EuKPSe4 (P21/m) / r²SCAN / net moment: 1.00 μB/atom
cubic diamond (C) / r2SCAN+D3 / TO phonon at Γ: 1332 cm⁻¹ / LO phonon at Γ: 1332 cm⁻¹; vs measured: zone-centre TO phonon = 1332 cm⁻¹ (diamond, 300 K, Raman), zone-centre LO phonon = 1332 cm⁻¹ (diamond)
NaCl-type IK / PBE+D3 / TO phonon at Γ: 105 cm⁻¹; vs measured: zone-centre TO phonon = 101 cm⁻¹ (table mostly at 300 K)
γ'-CMo (P63/mmc) / OFR2 / elastic constant C33: 477 GPa / elastic constant C44: 158 GPa / elastic constant C66: 177 GPa
diaspore (AlHO2) / HSE06+D3 / theoretical least direct gap: 7.99 eV
Th3Si2 (thorium silicide) (P4/mbm) / rVV10 / energy of formation: -0.60 eV/atom; vs measured: formation enthalpy = -279.6 kJ/mol (298 K)
rock-salt SrO (Fm-3m) / vdW-DF-cx / volume: 16.9 Å³/atom; vs measured: volume = 14.99 Å³/atom (diffraction)
Pb2O3 (lead oxide) (P21/c), using the r²SCAN-relaxed structure / DD-RSH-CAM with spin-orbit coupling / theoretical band gap: 2.39 eV
NASICON-type O12P3RbTi2 / r2SCAN0 / theoretical least direct gap: 5.66 eV
AlO8Te2V (P21/c) / r2SCANh / lattice constant a: 8.008 Å / lattice constant b: 4.813 Å / lattice constant c: 17.627 Å / cell angle β: 112.78 degrees; vs measured: a = 7.935 Å (298 K, X-ray diffraction, on the paper's own axes)
B2 OsTi (Pm-3m) / revTPSS / lattice constant a: 3.067 Å; vs measured: a = 3.07 Å (CsCl type)
hexagonal AlO3Y (P63/mmc) / vdW-DF2 / energy of formation: -3.62 eV/atom; vs measured: AlO3Y (perovskite, Pnma): formation enthalpy = -1813.4 kJ/mol (298 K)